Simulation summary

| Crystal | Space group | Case | lab value | Functional | Average volume per atom [A^3/atom] |
|---|---|---|---|---|---|
| Sr2CaZn3 | P4/mmm | - | - | revTPSS | 25.8 |
| SiSn | P-6m2 | at 1 GPa | - | SevenNet-0+D3(BJ) (machine-learned potential) | 26.4 |
| K2SnWO6 | Fm-3m | - | - | LDA | 12.2 |
| BaFeTeO6 | P312 | - | - | r2SCAN+rVV10 | 14.7 |
| CsNaLiSb | R3m | - | - | GGA-PBEsol | 37.0 |
| NiAgIn4 | P4/mmm | at 1.5 GPa | - | HSE | 21.3 |
| rock-salt AlN | - | biaxial ε∥ = +0.5%, (001) plane | unstrained AlN (P63mc): volume = 10.43 Å³/atom (diffraction) | MEAM (force field) | 8.6 |
| VPbO2 | R-3m | - | - | HSE | 14.4 |